Computed values

compound & symmetry & system & theory & remark & volume [Å³/atom] & observed \\
\hline
Ag$_{2}$CuGeS$_{4}$ & I-4 & - & SevenNet-l3i5 (machine-learned potential) & - & 21.5 & - \\
Ag$_{2}$CdSiSe$_{4}$ & I-42m & uniaxially strained by -1% along [001] & B3LYP+SOC & - & 27.3 & - \\
antiperovskite Ca$_{3}$SnO & - & - & r2SCAN+SOC & - & 22.5 & volume 22.59 Å³/atom (diffraction) \\
ordered In$_{0.75}$Al$_{0.25}$P$_{0.5}$Sb$_{0.5}$ & Pmm2 & - & GGA-PBEsol & - & 28.3 & - \\
Mg$_{2}$ScTaO$_{6}$ & R3 & +1.5% isotropic strain within the (0001) plane & MACE-MPA-0 (machine-learned potential) & - & 11.6 & - \\
V$_{2}$Ni & P-3m1 & - & HISS+SOC & - & 12.0 & - \\
CsRbK2Cd4As4 & C2/m & - & MACE-MPA-0 (machine-learned potential) & - & 33.0 & - \\
Ta$_{8}$Co$_{3}$C & P422 & - & MACE-MPA-0 (machine-learned potential) & - & 15.0 & - \\
VTa$_{3}$Nb$_{2}$C$_{3}$ & P3m1 & - & GGA-PBEsol & - & 13.2 & - \\
Sc$_{4}$Au$_{4}$CuAg$_{3}$ & I4mm & - & HISS & - & 18.1 & - \\
SiSSe & Ima2 & - & SCAN+rVV10 & doubtful: it relaxed to a cell whose proportions differ from the given one's by over 8% & 26.4 & - \\
LuGa$_{4}$AlP$_{6}$ & P3m1 & - & HISS & - & 21.4 & - \\
ordered In$_{0.25}$Ga$_{0.75}$P & Pmm2 & - & B1WC & - & 21.1 & - \\
AgCuMgSnTe$_{4}$ & I-4 & - & HSE06 hybrid DFT & - & 31.8 & - \\
In$_{2}$AlNSb$_{2}$ & P3m1 & - & rSCAN & - & 26.0 & - \\
TiTaO4 & I41md & - & r2SCAN+rVV10 & - & 11.3 & - \\